Relaxed structures from a DFT study of interstitial Pt in InN (P63mc)

They can include metastable forms and reference structures, such as a clean host or a free molecule. Learned potentials proposed many of the starting structures, and made any amorphous part.

A periodic cell (In36N36Pt, charge +4), relaxed in HSE06 with forces of up to 0.13 eV/Å left:
73
Lattice="10.6423 0 0 5.3212 9.2165 0 0 0 11.4437" pbc="T T T"
In 3.564 2.057 0.044
In 7.096 2.054 0.044
In 5.329 5.115 0.045
Pt 5.322 9.212 0.845
N 10.652 1.816 2.024
N 6.903 8.311 2.025
N 14.384 8.303 2.018
N 8.86 5.112 2.144
N 12.431 5.108 2.141
N 10.644 8.207 2.141
N 3.568 2.057 2.186
N 7.085 2.056 2.186
N 5.326 5.102 2.186
In 10.643 4.13 2.845
In 8.902 7.148 2.844
In 12.379 7.144 2.846
In 5.325 1.044 2.896
In 3.569 4.085 2.896
In 7.081 4.085 2.897
In 1.865 1.074 2.968
In 8.787 1.071 2.965
In 5.323 7.07 2.965
N 5.329 1.05 5.045
N 3.574 4.089 5.045
N 7.083 4.088 5.046
N 10.649 4.067 4.973
N 8.846 7.188 4.973
N 12.448 7.186 4.973
N 1.786 1.031 5.089
N 8.871 1.029 5.088
N 5.327 7.165 5.087
In 8.857 5.113 5.66
In 12.441 5.112 5.66
In 10.647 8.219 5.66
In 10.649 2.046 5.755
In 3.565 2.059 5.776
In 7.092 2.058 5.776
In 5.329 5.111 5.775
In 7.096 8.199 5.755
In 14.2 8.198 5.756
N 8.85 5.105 7.814
N 12.436 5.103 7.813
N 10.642 8.211 7.813
N 10.645 2.052 7.941
N 7.103 8.187 7.94
N 14.183 8.184 7.943
N 3.534 2.036 7.956
N 7.114 2.035 7.958
N 5.323 5.136 7.957
In 10.642 4.147 8.453
In 8.916 7.137 8.453
In 12.368 7.136 8.451
In 1.762 1.013 8.582
In 5.323 1.015 8.584
In 8.887 1.012 8.582
In 3.544 4.097 8.585
In 7.101 4.096 8.586
In 5.324 7.184 8.579
N 10.645 4.276 10.628
N 9.027 7.076 10.628
N 12.267 7.078 10.624
N 5.329 1.03 10.762
N 3.561 4.095 10.762
N 7.095 4.093 10.764
N 8.999 0.949 10.9
N 1.662 0.955 10.899
N 5.324 7.315 10.899
In 10.652 2.36 11.242
In 7.372 8.042 11.242
In 13.926 8.037 11.233
In 8.851 5.107 11.427
In 12.443 5.109 11.423
In 10.648 8.217 11.422

A periodic cell (In36N36Pt, charge +3, net moment 1 μB), relaxed in HSE06 with forces of up to 0.20 eV/Å left:
73
Lattice="10.6423 0 0 5.3212 9.2165 0 0 0 11.4437" pbc="T T T"
In 3.526 1.988 0.045
In 7.126 1.987 0.042
In 5.327 4.987 0.009
Pt 10.647 0.065 0.903
N 14.379 8.31 2.048
N 10.648 2.12 2.148
N 12.447 5.178 2.15
N 6.921 8.312 2.057
N 3.559 2.062 2.188
N 7.092 2.062 2.186
N 5.326 5.098 2.166
N 8.846 5.18 2.153
N 10.646 8.232 2.153
In 8.855 7.225 2.824
In 12.432 7.223 2.825
In 5.325 1.063 2.901
In 3.553 4.101 2.877
In 7.096 4.1 2.878
In 10.644 4.219 2.878
In 1.819 1.125 2.955
In 8.831 1.125 2.953
In 5.327 7.076 2.954
N 3.555 4.082 5.03
N 7.104 4.082 5.031
N 10.65 4.126 5.018
N 8.849 7.21 4.97
N 12.451 7.209 4.968
N 1.77 1.045 5.08
N 8.887 1.044 5.079
N 5.328 1.058 5.056
N 5.33 7.149 5.088
In 5.329 5.077 5.737
In 8.851 5.147 5.671
In 12.449 5.146 5.672
In 7.094 8.212 5.74
In 10.65 8.217 5.665
In 14.206 8.212 5.74
In 3.552 2.054 5.777
In 7.105 2.054 5.778
In 10.65 2.086 5.754
N 8.842 5.109 7.829
N 12.443 5.108 7.829
N 10.643 8.196 7.825
N 10.642 2.057 7.938
N 5.322 5.037 7.896
N 7.09 8.175 7.923
N 14.197 8.174 7.922
N 3.516 1.999 7.957
N 7.127 2 7.957
In 10.641 4.149 8.462
In 5.322 7.087 8.487
In 8.904 7.143 8.477
In 12.382 7.143 8.476
In 1.734 0.993 8.611
In 5.321 1.002 8.586
In 8.908 0.993 8.612
In 3.531 4.06 8.585
In 7.112 4.061 8.586
N 10.645 4.299 10.631
N 5.33 7.014 10.678
N 8.982 7.11 10.654
N 12.317 7.114 10.652
N 5.324 1.018 10.761
N 3.519 4.023 10.761
N 7.134 4.023 10.762
N 1.621 0.939 10.919
N 9.027 0.938 10.912
In 7.216 7.953 11.214
In 14.084 7.951 11.209
In 10.646 2.402 11.325
In 8.845 5.124 11.436
In 12.448 5.124 11.432
In 10.649 8.208 11.434

A periodic cell (In36N36Pt, charge +2), relaxed in HSE06 with forces of up to 0.14 eV/Å left:
73
Lattice="10.6423 0 0 5.3212 9.2165 0 0 0 11.4437" pbc="T T T"
N 10.531 2.296 1.863
Pt 10.635 0.466 1.996
N 3.591 2.063 2.138
N 7.049 2.063 2.138
N 6.974 8.188 2.134
N 14.33 8.18 2.135
N 5.319 5.047 2.158
N 8.843 5.149 2.151
N 12.425 5.127 2.151
N 10.644 8.198 2.168
In 5.32 1.034 2.846
In 12.408 7.146 2.849
In 8.87 7.155 2.848
In 3.541 4.09 2.865
In 7.098 4.093 2.862
In 10.623 4.201 2.877
In 5.334 6.983 2.979
In 2.19 0.935 3.147
In 8.45 0.944 3.152
N 5.326 1.036 5.012
N 3.553 4.098 5.023
N 7.097 4.096 5.023
N 10.644 4.101 5.019
N 8.87 7.187 4.999
N 12.425 7.184 4.995
N 5.329 7.141 5.093
N 1.827 1.017 5.19
N 8.823 1.017 5.192
In 10.647 2.063 5.726
In 8.859 5.134 5.712
In 12.432 5.131 5.71
In 10.649 8.208 5.72
In 3.611 2.094 5.811
In 7.039 2.095 5.815
In 5.326 5.09 5.77
In 7.105 8.146 5.785
In 14.193 8.143 5.78
N 3.571 2.067 7.935
N 7.064 2.068 7.938
N 10.638 2.065 7.887
N 5.319 5.103 7.913
N 8.845 5.141 7.862
N 12.434 5.139 7.861
N 7.095 8.172 7.918
N 10.641 8.2 7.88
N 14.187 8.169 7.914
In 1.788 1.021 8.513
In 8.847 1.018 8.508
In 10.639 4.148 8.496
In 5.317 1.016 8.622
In 3.539 4.111 8.609
In 7.098 4.112 8.611
In 5.321 7.147 8.582
In 8.88 7.171 8.589
In 12.401 7.17 8.586
N 1.791 1.037 10.673
N 8.854 1.029 10.666
N 10.646 4.2 10.652
N 5.329 7.151 10.737
N 5.325 1.034 10.78
N 3.546 4.106 10.771
N 7.108 4.104 10.772
N 8.875 7.192 10.758
N 12.42 7.191 10.758
In 10.639 2.13 11.102
In 7.118 2.048 11.4
In 3.534 2.051 11.4
In 5.327 5.119 11.436
In 8.872 5.143 11.419
In 12.421 5.141 11.412
In 7.087 8.209 11.357
In 10.647 8.207 11.43
In 14.21 8.204 11.35

A periodic cell (In36N36Pt, charge +1, net moment 1 μB), relaxed in HSE06 with forces of up to 0.37 eV/Å left:
73
Lattice="10.6423 0 0 5.3212 9.2165 0 0 0 11.4437" pbc="T T T"
N 7.103 7.733 1.844
Pt 0.655 0.075 1.941
N 7.109 2.046 2.148
N 10.63 2.044 2.096
N 3.679 2.167 2.131
N 5.36 5.123 2.122
N 8.892 5.073 2.127
N 12.402 5.098 2.146
N 14.059 8.143 2.149
N 10.569 8.202 2.135
In 5.358 1.023 2.839
In 7.111 4.088 2.83
In 10.628 4.097 2.833
In 3.597 4.2 2.819
In 8.875 7.099 2.842
In 12.31 7.142 2.837
In 8.805 0.991 2.886
In 5.142 7.048 2.949
In 2.048 1.583 3.249
N 5.338 1.038 5.004
N 8.87 1.031 5.03
N 3.558 4.114 4.992
N 7.1 4.1 4.995
N 10.651 4.096 4.995
N 8.856 7.185 4.994
N 12.393 7.163 4.998
N 5.303 7.169 5.066
N 1.836 1.126 5.256
In 7.105 2.064 5.721
In 5.342 5.112 5.728
In 8.869 5.126 5.682
In 12.423 5.124 5.709
In 7.091 8.21 5.685
In 10.639 8.21 5.695
In 14.149 8.2 5.709
In 3.683 2.128 5.842
In 10.595 2.085 5.767
N 8.871 5.107 7.835
N 10.653 8.212 7.849
N 7.099 2.054 7.879
N 10.622 2.061 7.905
N 5.328 5.106 7.871
N 12.425 5.122 7.868
N 7.096 8.192 7.851
N 14.163 8.201 7.855
N 3.603 2.084 7.951
In 1.795 1.048 8.475
In 5.294 7.167 8.489
In 8.894 7.156 8.484
In 5.351 1.018 8.606
In 8.857 1.016 8.572
In 3.552 4.13 8.609
In 7.105 4.099 8.565
In 10.644 4.117 8.557
In 12.405 7.169 8.561
N 1.823 1.041 10.627
N 8.935 7.135 10.636
N 5.288 7.16 10.637
N 8.874 1.023 10.732
N 7.111 4.102 10.731
N 10.66 4.108 10.716
N 12.419 7.174 10.725
N 5.341 1.031 10.766
N 3.562 4.114 10.765
In 7.13 8.147 11.126
In 10.674 2.05 11.313
In 3.55 2.053 11.4
In 7.117 2.059 11.425
In 8.886 5.123 11.401
In 12.423 5.133 11.413
In 5.348 5.15 11.394
In 10.646 8.193 11.402
In 14.195 8.188 11.411

A periodic cell (In36N36Pt), relaxed in HSE06 with forces of up to 0.11 eV/Å left:
73
Lattice="10.6423 0 0 5.3212 9.2165 0 0 0 11.4437" pbc="T T T"
In 10.717 1.995 0.001
In 7.143 2.05 0.013
In 12.441 5.107 0.009
In 5.388 5.17 0.056
In 14.285 8.188 0.059
Pt 6.337 7.754 1.078
N 3.499 1.974 2.159
N 7.084 2.016 2.172
N 10.63 2.006 2.177
N 5.247 5.032 2.247
N 8.845 5.096 2.174
N 12.384 5.076 2.172
N 10.572 8.148 2.158
N 14.094 8.131 2.25
In 5.306 0.989 2.826
In 10.612 4.056 2.825
In 1.735 1.004 2.93
In 8.85 0.976 2.859
In 3.48 4.011 2.863
In 7.066 4.066 2.859
In 8.846 7.111 2.926
In 12.328 7.113 2.864
N 6.985 8.11 2.942
In 5.062 6.991 3.181
N 5.345 1.014 4.99
N 8.858 1 5.029
N 3.534 4.087 5.028
N 7.089 4.063 5.029
N 10.656 4.081 4.992
N 12.42 7.123 5.028
N 8.919 7.122 5.147
N 1.78 1.059 5.151
N 5.251 7.103 5.306
In 7.1 8.173 5.607
In 7.103 2.029 5.735
In 3.6 2.052 5.69
In 10.603 2.059 5.695
In 8.879 5.047 5.693
In 12.411 5.093 5.746
In 10.691 8.2 5.69
In 5.316 5.017 5.79
In 14.119 8.204 5.786
N 3.656 2.1 7.841
N 10.591 2.076 7.848
N 8.892 5.019 7.846
N 10.764 8.22 7.841
N 7.123 2.037 7.907
N 5.353 5.079 7.934
N 12.435 5.103 7.923
N 14.192 8.201 7.931
N 7.18 8.213 7.997
In 1.803 1.189 8.317
In 9.052 7.068 8.318
In 5.322 7.144 8.459
In 5.355 1.017 8.596
In 8.884 1.016 8.625
In 3.577 4.101 8.643
In 7.119 4.074 8.626
In 10.66 4.078 8.635
In 12.459 7.151 8.642
In 7.431 8.354 10.414
N 1.862 1.24 10.496
N 9.126 7.092 10.497
N 5.381 7.176 10.651
N 5.362 1.02 10.767
N 8.911 1.013 10.786
N 3.613 4.135 10.801
N 7.129 4.099 10.786
N 10.66 4.076 10.791
N 12.506 7.164 10.8
In 3.595 2.077 11.435
In 8.886 5.166 11.441
In 10.716 8.179 11.435

A periodic cell (In36N36Pt, charge +2, net moment 2 μB), relaxed in HSE06 with forces of up to 0.21 eV/Å left:
73
Lattice="10.6423 0 0 5.3212 9.2165 0 0 0 11.4437" pbc="T T T"
Pt 0.253 0.312 1.931
N 10.311 2.175 1.942
N 3.634 2.088 2.147
N 7.05 2.094 2.133
N 8.845 5.136 2.146
N 7.06 8.125 2.092
N 14.195 8.217 2.149
N 5.304 5.099 2.155
N 12.4 5.105 2.16
N 10.63 8.203 2.165
In 5.373 1.032 2.857
In 3.541 4.114 2.873
In 7.081 4.117 2.86
In 10.6 4.135 2.857
In 8.889 7.131 2.859
In 12.353 7.132 2.876
In 8.611 1.048 3.029
In 5.266 7.029 2.975
In 2.289 0.991 3.237
N 5.32 1.036 5.021
N 3.552 4.105 5.03
N 7.091 4.107 5.019
N 10.646 4.09 5.005
N 8.866 7.184 5.011
N 12.412 7.175 5.014
N 8.842 1.035 5.115
N 5.318 7.161 5.085
N 1.846 1.029 5.24
In 10.638 2.064 5.738
In 8.865 5.123 5.707
In 12.421 5.124 5.718
In 10.642 8.21 5.727
In 3.639 2.117 5.85
In 7.063 2.087 5.773
In 5.324 5.106 5.761
In 7.1 8.144 5.796
In 14.175 8.18 5.751
N 7.066 2.067 7.908
N 10.633 2.061 7.893
N 5.314 5.113 7.906
N 8.853 5.128 7.859
N 12.424 5.131 7.872
N 7.093 8.178 7.932
N 10.643 8.203 7.883
N 14.177 8.181 7.891
N 3.573 2.072 7.963
In 1.78 1.033 8.526
In 8.84 1.022 8.519
In 10.637 4.134 8.523
In 5.328 1.017 8.62
In 3.539 4.121 8.617
In 7.093 4.11 8.591
In 5.302 7.157 8.57
In 8.887 7.16 8.567
In 12.403 7.168 8.578
N 1.779 1.05 10.694
N 8.833 1.029 10.671
N 10.642 4.169 10.684
N 5.313 7.166 10.73
N 8.895 7.173 10.731
N 5.32 1.032 10.778
N 3.543 4.108 10.779
N 7.095 4.114 10.755
N 12.417 7.179 10.752
In 10.606 2.112 11.183
In 7.112 8.19 11.288
In 3.535 2.053 11.408
In 7.101 2.064 11.403
In 5.321 5.132 11.427
In 8.865 5.134 11.416
In 12.415 5.136 11.422
In 10.649 8.204 11.427
In 14.188 8.213 11.361

A periodic cell (In36N36Pt, charge +4), relaxed in DD-RSH-CAM with forces of up to 0.10 eV/Å left:
73
Lattice="10.6423 0 0 5.3212 9.2165 0 0 0 11.4437" pbc="T T T"
In 3.564 2.057 0.043
In 7.096 2.054 0.043
In 5.329 5.115 0.044
Pt 5.322 9.212 0.849
N 10.652 1.817 2.022
N 6.904 8.311 2.024
N 14.383 8.302 2.016
N 8.86 5.112 2.145
N 12.431 5.108 2.142
N 10.643 8.207 2.142
N 3.567 2.056 2.186
N 7.085 2.056 2.186
N 5.326 5.102 2.186
In 10.643 4.131 2.846
In 8.903 7.147 2.845
In 12.378 7.144 2.847
In 5.325 1.044 2.894
In 3.568 4.086 2.895
In 7.082 4.085 2.895
In 1.863 1.073 2.964
In 8.788 1.069 2.962
In 5.323 7.072 2.962
N 5.329 1.05 5.045
N 3.573 4.09 5.045
N 7.084 4.088 5.046
N 10.649 4.068 4.976
N 8.847 7.188 4.976
N 12.448 7.186 4.976
N 1.786 1.031 5.088
N 8.871 1.029 5.087
N 5.327 7.166 5.087
In 8.857 5.114 5.661
In 12.441 5.112 5.661
In 10.647 8.219 5.661
In 10.649 2.046 5.754
In 3.565 2.059 5.773
In 7.093 2.058 5.774
In 5.329 5.111 5.773
In 7.096 8.199 5.754
In 14.2 8.198 5.756
N 8.85 5.105 7.816
N 12.436 5.103 7.815
N 10.641 8.211 7.815
N 10.645 2.052 7.941
N 7.103 8.186 7.941
N 14.183 8.184 7.945
N 3.534 2.036 7.955
N 7.113 2.035 7.957
N 5.322 5.135 7.956
In 10.642 4.147 8.455
In 8.916 7.137 8.455
In 12.368 7.136 8.452
In 1.762 1.013 8.582
In 5.323 1.015 8.584
In 8.887 1.013 8.582
In 3.544 4.096 8.584
In 7.101 4.096 8.586
In 5.324 7.183 8.579
N 10.646 4.276 10.629
N 9.027 7.076 10.629
N 12.268 7.079 10.625
N 5.329 1.03 10.762
N 3.56 4.096 10.762
N 7.096 4.093 10.765
N 8.999 0.95 10.9
N 1.663 0.955 10.898
N 5.325 7.314 10.899
In 10.653 2.356 11.242
In 7.369 8.044 11.243
In 13.929 8.039 11.233
In 8.853 5.108 11.427
In 12.442 5.109 11.423
In 10.648 8.216 11.422

A periodic cell (In36N36Pt, charge +3, net moment 1 μB), relaxed in DD-RSH-CAM with forces of up to 0.22 eV/Å left:
73
Lattice="10.6423 0 0 5.3212 9.2165 0 0 0 11.4437" pbc="T T T"
In 3.526 1.989 0.044
In 7.126 1.987 0.041
In 5.327 4.99 0.009
Pt 10.647 0.063 0.902
N 14.377 8.309 2.045
N 10.648 2.119 2.147
N 6.922 8.311 2.054
N 3.559 2.062 2.189
N 7.091 2.062 2.187
N 5.326 5.099 2.168
N 8.846 5.179 2.154
N 12.446 5.177 2.151
N 10.646 8.232 2.154
In 8.854 7.224 2.825
In 12.432 7.222 2.825
In 5.325 1.063 2.9
In 3.554 4.101 2.877
In 7.095 4.1 2.878
In 10.644 4.217 2.879
In 1.818 1.123 2.952
In 8.832 1.123 2.95
In 5.327 7.08 2.951
N 3.555 4.083 5.031
N 7.104 4.082 5.032
N 10.65 4.125 5.02
N 8.849 7.21 4.972
N 12.45 7.209 4.971
N 1.771 1.045 5.079
N 8.886 1.044 5.078
N 5.329 1.058 5.056
N 5.33 7.149 5.088
In 5.329 5.079 5.736
In 8.852 5.147 5.672
In 12.449 5.146 5.672
In 7.095 8.213 5.74
In 10.65 8.217 5.666
In 14.206 8.212 5.739
In 3.552 2.054 5.776
In 7.105 2.054 5.776
In 10.65 2.084 5.753
N 8.842 5.109 7.83
N 12.443 5.107 7.83
N 10.643 8.196 7.825
N 10.642 2.057 7.938
N 5.322 5.038 7.897
N 7.09 8.175 7.924
N 14.196 8.174 7.923
N 3.517 2 7.956
N 7.125 2 7.957
In 10.641 4.148 8.463
In 5.322 7.088 8.487
In 8.905 7.143 8.479
In 12.382 7.143 8.477
In 1.735 0.994 8.61
In 5.321 1.002 8.587
In 8.907 0.993 8.611
In 3.531 4.061 8.586
In 7.112 4.061 8.587
N 10.645 4.298 10.632
N 5.331 7.018 10.679
N 8.983 7.109 10.655
N 12.316 7.113 10.652
N 5.325 1.018 10.762
N 3.52 4.025 10.762
N 7.134 4.024 10.763
N 1.622 0.938 10.918
N 9.027 0.938 10.91
In 7.217 7.957 11.214
In 14.084 7.955 11.209
In 10.646 2.396 11.325
In 8.847 5.123 11.437
In 12.447 5.124 11.432
In 10.649 8.208 11.435

A periodic cell (In36N36Pt, charge +2), relaxed in DD-RSH-CAM with forces of up to 0.14 eV/Å left:
73
Lattice="10.6423 0 0 5.3212 9.2165 0 0 0 11.4437" pbc="T T T"
N 10.529 2.292 1.865
Pt 10.635 0.462 1.989
N 3.592 2.064 2.137
N 7.049 2.064 2.138
N 6.979 8.19 2.135
N 14.327 8.182 2.135
N 5.318 5.05 2.159
N 8.843 5.146 2.152
N 12.425 5.125 2.152
N 10.644 8.197 2.169
In 5.32 1.035 2.845
In 12.407 7.144 2.848
In 8.87 7.154 2.848
In 3.542 4.09 2.865
In 7.097 4.094 2.862
In 10.623 4.2 2.878
In 5.335 6.989 2.976
In 2.186 0.936 3.143
In 8.454 0.944 3.149
N 5.326 1.036 5.012
N 3.554 4.098 5.023
N 7.097 4.097 5.024
N 10.644 4.101 5.021
N 8.871 7.186 4.999
N 12.425 7.184 4.995
N 5.329 7.142 5.092
N 1.827 1.018 5.189
N 8.823 1.018 5.192
In 10.647 2.062 5.727
In 8.859 5.134 5.712
In 12.432 5.131 5.71
In 10.649 8.208 5.719
In 3.611 2.094 5.811
In 7.04 2.095 5.815
In 5.326 5.091 5.769
In 7.105 8.147 5.784
In 14.193 8.143 5.78
N 3.571 2.067 7.935
N 7.063 2.067 7.938
N 10.638 2.065 7.889
N 5.319 5.103 7.914
N 8.844 5.141 7.863
N 12.434 5.139 7.862
N 7.095 8.172 7.918
N 10.641 8.2 7.881
N 14.186 8.168 7.915
In 1.789 1.02 8.512
In 8.846 1.017 8.508
In 10.639 4.148 8.497
In 5.317 1.016 8.621
In 3.539 4.111 8.609
In 7.098 4.112 8.611
In 5.321 7.148 8.581
In 8.88 7.171 8.589
In 12.4 7.17 8.586
N 1.791 1.036 10.672
N 8.855 1.029 10.665
N 10.646 4.198 10.653
N 5.329 7.153 10.737
N 5.325 1.034 10.78
N 3.546 4.107 10.771
N 7.108 4.104 10.773
N 8.876 7.191 10.759
N 12.42 7.191 10.759
In 10.639 2.128 11.103
In 7.118 2.048 11.4
In 3.534 2.051 11.399
In 5.327 5.121 11.436
In 8.872 5.142 11.42
In 12.421 5.141 11.413
In 7.088 8.21 11.358
In 10.647 8.207 11.43
In 14.209 8.204 11.351

A periodic cell (In36N36Pt, charge +1, net moment 1 μB), relaxed in DD-RSH-CAM with forces of up to 0.21 eV/Å left:
73
Lattice="10.6423 0 0 5.3212 9.2165 0 0 0 11.4437" pbc="T T T"
N 7.116 7.736 1.84
Pt 0.645 0.063 1.924
N 7.103 2.047 2.147
N 10.627 2.037 2.1
N 3.681 2.173 2.13
N 5.36 5.129 2.121
N 8.89 5.066 2.125
N 12.403 5.097 2.147
N 14.059 8.149 2.149
N 10.569 8.202 2.136
In 5.355 1.025 2.84
In 7.107 4.086 2.831
In 10.629 4.095 2.832
In 3.6 4.202 2.822
In 8.886 7.087 2.845
In 12.312 7.142 2.837
In 8.802 0.997 2.887
In 5.137 7.049 2.953
In 2.048 1.593 3.249
N 5.338 1.039 5.005
N 8.87 1.032 5.031
N 3.56 4.118 4.996
N 7.1 4.101 4.997
N 10.651 4.095 4.996
N 8.856 7.184 4.996
N 12.394 7.165 4.999
N 5.305 7.173 5.069
N 1.837 1.129 5.257
In 7.105 2.064 5.719
In 5.342 5.115 5.728
In 8.869 5.124 5.684
In 12.422 5.125 5.706
In 7.093 8.213 5.69
In 10.64 8.211 5.693
In 14.15 8.202 5.711
In 3.68 2.129 5.839
In 10.597 2.084 5.768
N 8.872 5.106 7.836
N 10.654 8.211 7.849
N 3.602 2.084 7.949
N 7.098 2.053 7.879
N 10.623 2.06 7.907
N 5.328 5.106 7.872
N 12.424 5.121 7.867
N 7.098 8.192 7.856
N 14.163 8.2 7.858
In 1.794 1.048 8.479
In 5.294 7.167 8.49
In 8.896 7.155 8.483
In 5.35 1.019 8.603
In 8.857 1.017 8.57
In 3.552 4.129 8.607
In 7.104 4.097 8.564
In 10.645 4.115 8.557
In 12.406 7.168 8.56
N 1.82 1.042 10.63
N 8.937 7.133 10.634
N 5.289 7.161 10.639
N 8.874 1.022 10.731
N 7.11 4.101 10.731
N 10.661 4.108 10.717
N 12.418 7.173 10.725
N 5.34 1.03 10.763
N 3.562 4.115 10.763
In 7.133 8.146 11.12
In 10.671 2.051 11.318
In 3.551 2.053 11.399
In 7.116 2.057 11.423
In 5.347 5.149 11.392
In 8.885 5.121 11.399
In 12.423 5.132 11.414
In 10.645 8.193 11.402
In 14.192 8.188 11.409

A periodic cell (In36N36Pt), relaxed in DD-RSH-CAM with forces of up to 0.12 eV/Å left:
73
Lattice="10.6423 0 0 5.3212 9.2165 0 0 0 11.4437" pbc="T T T"
In 7.142 2.05 0.013
In 10.716 1.996 0.001
In 12.441 5.108 0.009
In 5.387 5.169 0.054
In 14.283 8.187 0.056
Pt 6.334 7.75 1.083
N 3.499 1.975 2.159
N 7.085 2.016 2.172
N 10.631 2.006 2.178
N 5.248 5.036 2.246
N 8.845 5.098 2.175
N 12.385 5.076 2.171
N 10.573 8.147 2.158
N 14.098 8.131 2.248
In 5.306 0.99 2.825
In 10.613 4.056 2.824
In 1.736 1.003 2.933
In 8.851 0.975 2.859
In 3.483 4.013 2.861
In 7.066 4.066 2.859
In 8.846 7.113 2.929
In 12.331 7.115 2.863
N 6.986 8.111 2.947
In 5.066 6.994 3.183
N 5.346 1.014 4.99
N 8.859 1 5.029
N 3.535 4.088 5.027
N 7.089 4.063 5.029
N 10.657 4.081 4.992
N 12.421 7.124 5.027
N 8.92 7.122 5.15
N 1.78 1.06 5.154
N 5.251 7.104 5.31
In 7.1 8.173 5.607
In 7.103 2.029 5.735
In 3.601 2.053 5.69
In 10.603 2.06 5.695
In 8.879 5.046 5.694
In 12.411 5.093 5.745
In 10.692 8.2 5.689
In 5.317 5.018 5.79
In 14.119 8.204 5.786
N 3.655 2.1 7.841
N 10.591 2.077 7.848
N 8.892 5.018 7.846
N 10.764 8.22 7.84
N 7.122 2.037 7.908
N 5.352 5.078 7.935
N 12.435 5.103 7.923
N 14.191 8.201 7.931
N 7.178 8.212 7.999
In 1.802 1.189 8.317
In 9.051 7.067 8.316
In 5.32 7.143 8.458
In 5.355 1.017 8.595
In 8.884 1.016 8.625
In 3.576 4.1 8.642
In 7.119 4.074 8.625
In 10.66 4.079 8.634
In 12.458 7.151 8.641
In 7.424 8.349 10.414
N 1.86 1.236 10.496
N 9.122 7.092 10.496
N 5.384 7.178 10.652
N 5.361 1.02 10.766
N 8.912 1.013 10.786
N 3.613 4.134 10.801
N 7.129 4.099 10.786
N 10.66 4.076 10.791
N 12.505 7.164 10.8
In 3.594 2.076 11.434
In 8.886 5.165 11.441
In 10.714 8.178 11.434

A periodic cell (In36N36Pt, charge +2, net moment 2 μB), relaxed in DD-RSH-CAM with forces of up to 0.16 eV/Å left:
73
Lattice="10.6423 0 0 5.3212 9.2165 0 0 0 11.4437" pbc="T T T"
Pt 0.264 0.324 1.916
N 10.301 2.184 1.936
N 3.636 2.087 2.149
N 7.058 2.092 2.134
N 8.84 5.136 2.145
N 7.06 8.123 2.091
N 14.184 8.207 2.149
N 5.303 5.099 2.156
N 12.398 5.102 2.161
N 10.627 8.203 2.166
In 5.376 1.034 2.855
In 3.541 4.112 2.873
In 7.079 4.116 2.859
In 10.594 4.143 2.858
In 8.886 7.131 2.858
In 12.345 7.129 2.879
In 8.619 1.038 3.028
In 5.265 7.036 2.969
In 2.293 0.976 3.236
N 5.322 1.036 5.02
N 3.552 4.106 5.031
N 7.091 4.107 5.02
N 10.646 4.09 5.007
N 8.865 7.184 5.012
N 12.41 7.174 5.017
N 8.843 1.033 5.117
N 5.318 7.162 5.083
N 1.848 1.029 5.244
In 10.64 2.063 5.739
In 8.863 5.123 5.707
In 12.421 5.123 5.719
In 10.641 8.211 5.728
In 3.639 2.117 5.849
In 7.065 2.086 5.772
In 5.323 5.108 5.759
In 7.099 8.143 5.796
In 14.174 8.178 5.752
N 7.066 2.067 7.908
N 10.633 2.062 7.895
N 5.314 5.113 7.906
N 8.852 5.128 7.86
N 12.424 5.13 7.873
N 7.092 8.177 7.933
N 10.642 8.203 7.885
N 14.176 8.181 7.893
N 3.574 2.073 7.964
In 1.782 1.032 8.524
In 8.84 1.021 8.517
In 10.636 4.135 8.522
In 5.328 1.018 8.621
In 3.54 4.121 8.618
In 7.092 4.11 8.591
In 5.302 7.157 8.571
In 8.887 7.161 8.567
In 12.402 7.168 8.579
N 1.782 1.049 10.692
N 8.836 1.03 10.67
N 10.642 4.171 10.682
N 5.314 7.167 10.731
N 8.896 7.173 10.731
N 5.322 1.032 10.78
N 3.544 4.109 10.78
N 7.095 4.114 10.756
N 12.417 7.18 10.754
In 10.61 2.113 11.175
In 7.113 8.19 11.288
In 3.537 2.053 11.409
In 7.103 2.064 11.403
In 5.321 5.133 11.428
In 8.865 5.135 11.415
In 12.415 5.136 11.422
In 10.649 8.204 11.427
In 14.189 8.214 11.362

A periodic cell (In36N36Pt, charge +1, net moment 1 μB), relaxed in HSE06:
73
Lattice="10.6423 0 0 5.3212 9.2165 0 0 0 11.4437" pbc="T T T"
Pt 10.246 0.487 1.941
N 10.976 2.271 1.86
N 3.522 2.084 2.118
N 6.916 2.109 2.127
N 5.309 5.135 2.143
N 8.894 5.054 2.136
N 12.439 5.154 2.129
N 7.221 8.1 2.148
N 10.666 8.196 2.143
N 14.178 8.167 2.099
In 5.2 1.019 2.824
In 3.544 4.115 2.833
In 7.071 4.135 2.841
In 10.686 4.134 2.845
In 8.95 7.086 2.843
In 12.4 7.146 2.84
In 1.967 0.931 2.944
In 5.389 7.129 2.883
In 8.232 0.987 3.246
N 5.306 1.028 4.995
N 3.549 4.101 4.996
N 7.079 4.108 5.007
N 10.641 4.076 4.998
N 5.325 7.171 5.027
N 8.896 7.152 5.004
N 12.422 7.177 4.999
N 1.788 1.01 5.062
N 8.754 1.031 5.249
In 10.635 2.036 5.69
In 3.55 2.073 5.726
In 5.31 5.127 5.718
In 8.863 5.111 5.696
In 12.419 5.119 5.684
In 7.12 8.158 5.709
In 10.647 8.2 5.707
In 6.969 2.128 5.838
In 14.194 8.139 5.764
N 12.416 5.127 7.837
N 10.632 2.047 7.854
N 3.545 2.06 7.871
N 7.027 2.078 7.95
N 5.305 5.119 7.875
N 8.837 5.12 7.851
N 7.094 8.164 7.855
N 10.629 8.199 7.867
N 14.179 8.169 7.902
In 1.778 1 8.491
In 8.828 1.028 8.481
In 10.63 4.122 8.485
In 5.279 1.012 8.607
In 3.531 4.103 8.564
In 7.074 4.125 8.603
In 5.324 7.161 8.565
In 8.865 7.159 8.56
In 12.389 7.16 8.556
N 1.806 1.003 10.639
N 8.841 1.059 10.633
N 10.644 4.172 10.635
N 3.543 4.109 10.73
N 5.331 7.175 10.725
N 8.873 7.169 10.724
N 12.403 7.179 10.716
N 5.31 1.03 10.762
N 7.091 4.112 10.762
In 10.673 2.106 11.135
In 14.181 8.215 11.307
In 3.521 2.059 11.39
In 7.099 2.052 11.398
In 5.313 5.137 11.42
In 8.876 5.126 11.407
In 12.414 5.134 11.4
In 7.106 8.201 11.413
In 10.637 8.196 11.414
